First-principles data

Ga2CoO5 (P-1) / r2SCAN+U / volume: 10 Å^3/atom
NaGaH4 (P21/c) / r2SCANh / volume: 10 Å^3/atom; vs experimental value: NaGaH4 (Cmcm): volume = 13.32 Å³/atom (diffraction)
Al3CoCr4 (P4/mmm), (102) surface plane / r2SCAN / vacuum work function: 4.1 eV
zinc-blende AlAs (F-43m) / r2SCAN / ρ: 3.70 g/cc / cohesive energy: 3.86 eV per atom; vs experimental value: density = 3.74 g/cm³ (zincblende, 300 K), cohesive energy = 3.78 eV per atom